Computed values

1. YbAl2 [Fd-3m]: PBE atomic volume 20.3 Å^3/atom
2. copper nitride [Pm-3m]: r2SCAN (remark: without LO-TO splitting) ω_max(Γ) 668 1/cm [experiment: Cu3N (cubic anti-ReO3, Pm-3m): highest zone-centre phonon = 629.1 cm⁻¹ (film, FTIR reflectivity and transmissivity)]
3. alpha-dysprosium(III) sulfide: revPBE+D3 a 7.180 Å, lattice parameter b 3.834 Å, cell length c 14.947 Å [experiment: a = 7.284, b = 3.881, c = 15.143 Å (diffraction, on the paper's own axes)]
4. Ti3GeC2 [P63/mmc]: PBEsol (remark: the same as without the splitting, since it is a metal in PBEsol) maximum Gamma-point phonon wavenumber with the LO-TO correction 679 1/cm
5. CsCl-type ZrIr: PBE0 E_f -0.89 eV atom⁻¹
6. wurtzite aluminum nitride [P63mc]: B3LYP (remark: of the electrons alone, at long wavelengths) optical refractive index 2.01, birefringence Δn 0.0392 [experiment: refractive index = 2.15 (wurtzite, 300 K, infrared)]
7. ZrTe3O8 [Ia-3]: r2SCAN a 11.391 Å [experiment: a = 11.308 Å (293 K, diffraction)]
8. chalcopyrite silver indium selenide [I-42d]: HSE06+D3 E_f -0.48 eV atom⁻¹ [experiment: formation enthalpy = -241.8 kJ/mol]
9. lithium nitrate [R-3c]: BEEF-vdW a 4.779 Å, cell length c 15.671 Å [experiment: a = 4.68, c = 15.23 Å (G0_1 type)]
10. NaCl-type yttrium antimonide: r2SCAN E_f -1.40 eV atom⁻¹ [experiment: formation enthalpy = -1.292 eV/atom (powder, high-temperature direct synthesis calorimetry)]
11. tetragonal CsO2 [I4/mmm]: PBE+D3 a 4.405 Å, cell length c 7.293 Å [experiment: a = 6.29 Å (CaC2 type, larger face-centred tetragonal cell)]
12. PrLuSe3 [Cmcm], using the r2SCAN-rVV10 relaxed structure: r2SCAN+U, with Pr³⁺ and U = 5 eV theoretical band gap 0.63 eV [experiment: optical gap = 1.56 eV (at an unstated temperature, by diffuse reflectance)]
13. sodium molybdate [Fd-3m]: r2SCAN E_f -2.26 eV atom⁻¹ [experiment: formation enthalpy = -364 kcal/mol (298 K)]
14. chromium arsenide [Pnma]: r2SCAN+D3 aggregate shear modulus 70.2 GPa, isotropic Young's modulus 173 GPa, Poisson coefficient ν in the isotropic approximation 0.233, elastic stiffness c11 188 GPa, elastic stiffness c12 74.5 GPa, elastic stiffness c13 73.7 GPa
15. calcium gallate [Pna21]: r2SCANh theoretical band gap 4.69 eV
16. kagome-staircase nickel orthovanadate: r2SCAN0 E_f -2.31 eV atom⁻¹
17. Al2W3O12 [Pbcn]: r2SCAN aggregate shear modulus 42.3 GPa, isotropic Young's modulus 101 GPa, Poisson coefficient ν in the isotropic approximation 0.190, elastic stiffness c11 87.8 GPa, elastic stiffness c12 16.3 GPa, elastic stiffness c13 12.0 GPa
18. 1T-platinum disulfide: r2SCAN+rVV10, harmonic maximum Gamma-point phonon wavenumber with the LO-TO correction 344 1/cm
19. alpha-tin: optB86b-vdW elastic stiffness c33 57.9 GPa, elastic stiffness c44 26.2 GPa, elastic stiffness c66 26.2 GPa [experiment: C44 = 36.2 GPa (gray tin)]
20. Cr3B4 [Immm]: vdW-DF-cx net magnetic moment μ 0.00 μ_B/atom
21. post-perovskite CaPtO3: r2SCAN+D4 aggregate shear modulus 82.2 GPa, isotropic Young's modulus 213 GPa, Poisson coefficient ν in the isotropic approximation 0.295, elastic stiffness c11 379 GPa, elastic stiffness c12 105 GPa, elastic stiffness c13 72.0 GPa
22. rocksalt lithium fluoride: r2SCAN0 bulk modulus B 82 GPa [experiment: bulk modulus = 65 GPa]
23. manganese metasilicate clinopyroxene: r2SCAN atomic volume 11.5 Å^3/atom [experiment: volume = 11.39 Å³/atom (diffraction)]
24. SrGa2O4 [P21/c]: PBE atomic volume 14.9 Å^3/atom [experiment: volume = 14.42 Å³/atom (diffraction)]
25. Ru3Sn7 [Im-3m]: LDA E_f -0.23 eV atom⁻¹
26. KEuPSe4 [P21/m]: HSE06+D3 atomic volume 27.5 Å^3/atom [experiment: volume = 29.30 Å³/atom (173 K, diffraction)]
27. defect chalcopyrite mercury indium selenide: SCAN theoretical band gap 0.90 eV [experiment: band gap = 1.45 eV]
28. CsPbI2Br [Pnma]: PBE0 theoretical minimum direct energy gap 3.08 eV
29. Sn4As3 [R-3m]: optB86b-vdW (remark: the same as without the splitting, since it is a metal in optB86b-vdW) maximum Gamma-point phonon wavenumber with the LO-TO correction 164 1/cm
30. B2 HfRu: SCAN net magnetic moment μ 0.00 μ_B/atom
31. tetragonal tungsten disilicide [I4/mmm]: r2SCAN+D3 bulk modulus B 243 GPa [experiment: bulk modulus = 222 GPa]
32. Cs2AgF4 [Cmce]: BLYP a 14.622 Å, lattice parameter b 6.752 Å, cell length c 6.752 Å